Calculated properties

## MoW2ZrN4 (P2/m, No. 10)
SevenNet-0 (machine-learned potential) results
bulk modulus: 355 GPa

## rock-salt CaO (Fm-3m)
PET-OMAD-S (machine-learned potential) results
bulk modulus: 110 GPa
experimental value: bulk modulus = 111 GPa (300 K)

## Na3H6PO7 (R3, No. 146)
MACE-MPA-0 (machine-learned potential) results
bulk modulus: 43 GPa

## CGeSi14 (P-42m, No. 111)
PBE results
bulk modulus: 95 GPa

## rock salt nickel hydride
AM05 results
bulk modulus: 224 GPa
experimental value: bulk modulus = 191 GPa (gamma2, fcc metal lattice with octahedral H (rocksalt), powder, 300 K, x-ray diffraction equation of state)

## ScBN2 (P4/mmm, No. 123)
PBE results
bulk modulus: 200 GPa

## Al2AsSb (R3m, No. 160)
LDA results
bulk modulus: 63 GPa

## WZrFe2O8 (Amm2, No. 38)
PET-OMat-S (machine-learned potential) results
remark: not the ground state
bulk modulus: 59 GPa